Calculated properties

AgLiCuS2 (space group I-4m2), under an applied pressure of 8 GPa | DFT (PBEsol) | lattice parameter a: 3.511 Å | c: 11.48 Å | mass density: 5.689 g/cm^3 | ⟨d_NN⟩: 2.381 Å | minimum first-shell coordination distance d_min of Li: 2.257 Å | longest Li bond length in the first coordination shell: 2.482 Å
NbTi3O8 (space group C2/m), under biaxial strain of -3% in the (001) plane, other dimensions fixed | PET-OMat-S (machine-learned potential) | energy difference ΔE with respect to the unstrained lattice: 31.54 meV per atom | direction-averaged in-plane stress σ_ip (positive for tension): -15.22 GPa
AgInS2 (space group R-3m) | PBE+D3(BJ) (remark: without LO-TO splitting) | top zone-centre optical mode: 263 cm⁻¹
VPt2Se6 (space group C2/m) | r2SCAN+rVV10 | total magnetic moment per atom: 0.2 Bohr magnetons per atom
Mo2Se3Te (space group P3m1), (0001) plane strained biaxially by -1.2% | HSE06@PBE | calculated min. direct gap: 1.727 eV [observed: Mo2Se3Te (alloy, P63/mmc): optical gap = 1.42 eV (1 layer, photoluminescence peak)]
C40 MoSi2 | DFT (PBEsol) | frequency of the lowest Γ-point optical mode (negative values denote imaginary frequencies): 193.5 cm⁻¹
nitratine (NaNO3) | DFT (PBEsol) | mass density: 2.274 g/cm^3 | ⟨d_NN⟩: 1.488 Å | lattice parameter a: 5.114 Å | c: 16.44 Å | mean distance between the sodium site and the 6 closest atoms: 2.395 Å [observed: density = 2.261 g/cm³ (soda-niter), a = 5.07, c = 16.829 Å (soda niter (calcite type), 298 K, X-ray diffraction)]
Li2ZnCdP2 (space group P-4m2), uniaxially strained by -1% along [100] | CHGNet 0.3.0 (machine-learned potential) | frequency of the lowest Γ-point optical mode (negative values denote imaginary frequencies): 55.27 cm⁻¹